DFT results

IrW (P4/nmm, tetragonal) by PET-OMat-S (machine-learned potential) => volume 15.4 Å³/atom; vs measured: IrW (Pmma): volume 14.78 Å³/atom (diffraction)
SnSiO4 (Cmmm), -1.6% biaxial strain in the (100) plane by GW (G0W0 from PBE) => computed smallest direct gap 4.026 eV
ZnCd3Te4 (P3m1, trigonal) by PBEsol => mean electron effective mass 0.07 m_e
BiLiO2 (I41/amd, tetragonal) by MS2 => computed band gap 0.28 eV
GaCrO3 (R3c) by MACE-MPA-0 (machine-learned potential) => shear modulus (Hill average) 86.14 GPa, Young's modulus (Hill average) 226.7 GPa, elastic constant C11 352.4 GPa, elastic constant C12 170.7 GPa, elastic constant C13 133.8 GPa, elastic constant C33 283.5 GPa
Al2PSb (R3m, rhombohedral) by PBE+D3 => volume 24.8 Å³/atom
LaBiAl2O6 (R32) by PBE => lattice constant a 5.413 Å, lattice constant c 13.14 Å, density 7.438 g/cm³, mean distance to the nearest neighbour 2.028 Å, shortest distance from O to its first shell of neighbours 1.922 Å, longest distance from O to its first shell of neighbours 1.933 Å
GaInSb2 (P3m1, trigonal), (0001)-plane biaxial strain: +2% by CHGNet 0.3.0 (machine-learned potential) (remark: without LO-TO splitting) => highest zone-center phonon frequency 150 cm-1
orthorhombic perovskite NbKO3 by GW (G0W0 from PBE) => computed band gap 3.18 eV
InTe (R3m) by PET-MAD-S 1.6 (machine-learned potential) (remark: doubtful: it includes the strain energy of another functional's geometry) => formation energy -0.49 eV/atom; vs measured: InTe (I4/mcm): formation enthalpy -71.2 kJ/mol (298.15 K, direct synthesis in a calorimetric bomb)
SnZnO2 (P4mm, tetragonal) by r²SCAN => hole mass (harmonic mean over directions) 1.246 m_e
Si2GeSn (P-4m2, tetragonal), +0.8% axial strain in the [110] direction by PBE => energy relative to the unstrained cell 0.384 meV/atom, uniaxial stress, positive in tension 0.666 GPa
RhRu2 (C2/c, monoclinic), -1.2% axial strain in the [001] direction by r²SCAN => volume 13.5 Å³/atom
Ti2PbSrO6 (I4mm, tetragonal), -1.5% axial strain in the [100] direction by PBE => volume 13.5 Å³/atom
Ti2La3N3O4 (I-4m2, tetragonal), -1% axial strain in the [001] direction by PBEsol => volume 13.0 Å³/atom
LiAgClBr (P3m1, trigonal) by PBE+D4 => lowest optical phonon at the zone centre (negative if imaginary) -152.4 cm⁻¹
MoTa4N4Cl4 (P3m1, trigonal) by LAK => density of states within about 0.4 eV of the Fermi level 0.417 states/eV per atom
Hf2SSe3 (P-3m1, trigonal), P-3m1-type order, 12% pairs of dissimilar atoms by PBE+D3(BJ) => formation energy -1.43 eV/atom
GaAgSeTe (R3m, rhombohedral) by r2SCAN+D3(BJ) => density 6.296 g/cm³, mean distance to the nearest neighbour 2.554 Å, lattice constant a 3.719 Å, lattice constant c 25.38 Å, mean distance from the Ag site to its 4 nearest neighbours 2.712 Å
Ge3Si3N8 (P-6, hexagonal) by PET-OMat-S+D3(BJ) (machine-learned potential) => formation energy -0.73 eV/atom
rock-salt InN (Fm-3m) by PET-OMAD-S (machine-learned potential) => bulk modulus 172 GPa; vs measured: bulk modulus 163 GPa (rock-salt, high-pressure phase, zero-pressure value, energy-dispersive XRD)
NbAlO4 (Pbcn, orthorhombic), (001)-plane biaxial strain: -1.2% by r²SCAN (remark: without LO-TO splitting) => highest zone-center phonon frequency 873 cm-1
VTaCSi (R3m) by LDA (remark: doubtful: it includes the strain energy of another functional's geometry) => formation energy -0.43 eV/atom
PbSi3C4 (Cm, monoclinic) by GFN1-xTB (tight binding) => bulk modulus 175 GPa